crystal & space group & system & measured & functional & remark & result \\
\hline
CoPt2NiAl4 & Amm2 & Fe substituting for Ni, under +1.5% of biaxial strain in the (001) plane (on the ordered crystal's own axes), 1 in 4 & - & PBEsol & - & density of states within about 0.4 eV of the Fermi level 0.481 states/eV per atom; spin polarisation near the Fermi level 0.52 %; net spin moment of the cell 0.918 μB; largest spin moment on one atom 0.789 μB \\
Au5Sb & R32 & neutral N interstitial, 24-atom cell, Au-rich & - & r2SCAN+D4 & doubtful: it includes the strain energy of another functional's geometry & formation energy 3.01 eV \\
B27-TiB & - & - & - & LDA & - & density of states within about 0.4 eV of the Fermi level 0.546 states/eV per atom \\
monoclinic Hf₂SnS₆ & C2/m & nanosheet, layer number N = 1 & - & PBE+D3(BJ) & - & mean distance to the nearest neighbour 2.523 Å; height between the outermost atoms 3.129 Å; lattice constant a 3.622 Å; lattice constant b 18.96 Å \\
delta′-NbN & P6₃/mmc & Ta substitutional on Nb, 5.56% Ta substitution & - & PBEsol & - & lattice constant a 2.958 Å; lattice constant c 5.512 Å; mean distance from the doped site to its 6 nearest neighbours 2.180 Å; change in volume per atom 0.002 % \\
rhombohedral ordered GaSe₀.₅S₀.₅ & R3m & nanosheet, 3-layer-thick film & - & PBE+D3 & doubtful & ionization potential 5.09 eV \\
tetragonal RuO₂ & P4₂/mnm & neutral native O interstitial, 24 atoms per supercell & - & r2SCAN+rVV10 & - & density of states within about 0.4 eV of the Fermi level 0.579 states/eV per atom \\
rhombohedral B₂NP(112̄0) surface & R3m & 8.7 Å thick & - & PET-OMAD-S (machine-learned potential) & - & surface energy 0.72 J/m² \\
rhombohedral Mg₂AsCl(112̄0) surface & R3m & 4.4 Å thick & - & HSE06 & - & electron affinity 3.42 eV \\
rhombohedral Zr₂CN(101̄0) surface & R3̄m & 4.7 Å thick & - & LDA & - & density of states within about 0.2 eV of the Fermi level 0.557 states/eV per atom \\
hexagonal ordered AlSe₀.₅S₀.₅ & P6̄m2 & neutral S vacancy, pure-element reservoirs, 32-atom supercell & - & PBE+D3(BJ) & - & formation energy 3.94 eV \\
tetragonal ordered Nb₄NiSn₀.₅Si₀.₅ & P422 & - & - & PBEsol & - & volume 16.5 Å³ per atom \\
tetragonal AlCu(1 1 0) surface & P4/mmm & 7.9 Å thick & - & PBEsol & - & mean distance to the nearest neighbour 2.531 Å; distance between the film's outermost nuclei 6.280 Å; shortest distance between two atoms 2.441 Å \\
ilmenite LiNbO₃ & - & neutral Nb-on-Li antisite defect, pure-element reservoirs, 40-atom supercell & - & PBE & - & formation energy 2.82 eV \\
tetragonal GeSi₅ & I4̄m2 & neutral Si vacancy (site 1 of 3), 30 atoms per supercell & - & PBE & doubtful: the moment doesn't fit the electron count, so bands are partly filled on this k-mesh & net spin moment of the cell 0.958 μB; largest spin moment on one atom 0.087 μB \\
LiSr3SbO6 & R-3c & Mn substituting for Li, 1 in 4 & - & r2SCAN & - & substitution energy 3.03 eV \\
rhombohedral ordered GeS₀.₂₅Se₀.₅Te₀.₂₅ & R3m & neutral Ge vacancy (site 4 of 4), pure-element reservoirs, 32-atom supercell & - & PET-OMAD-S (machine-learned potential) & - & formation energy 0.19 eV \\
ordered Mo₀.₇₅W₀.₂₅Se₁.₅Te₀.₅ & - & nanosheet & - & HSE06@PBE & - & calculated band gap 1.74 eV \\
monoclinic MgSiO₃ & C2/m & - & MgSiO3 (Pbca): volume 10.42 Å³/atom (diffraction) & MACE-MPA-0+D3(BJ) (machine-learned potential) & - & volume 9.2 Å³ per atom \\
TiW2 & Cmmm & neutral Ti vacancy, 36-atom cell, W-rich & - & r2SCAN & doubtful: it includes the strain energy of another functional's geometry & formation energy 3.80 eV \\
monoclinic InAlO₃ & Cm & - & - & HSE06@PBE & - & calculated band gap 3.40 eV \\
Al₆TeSe₃S₂ & - & nanosheet & - & PBE & doubtful & electron affinity 3.82 eV \\
orthorhombic ordered Mg₀.₅Cd₀.₅S₀.₅Se₀.₅ & Pmm2 & neutral S-on-Se antisite defect (site 1 of 3), pure-element reservoirs, 24-atom supercell & - & PBEsol & - & formation energy -0.38 eV \\
α-Fe(1 1 1) surface & - & 12.2 Å thick & - & PW91 & - & density of states within about 0.2 eV of the Fermi level 1.014 states/eV per atom; spin polarisation near the Fermi level -2.74 %; largest spin moment on one atom 3.079 μB \\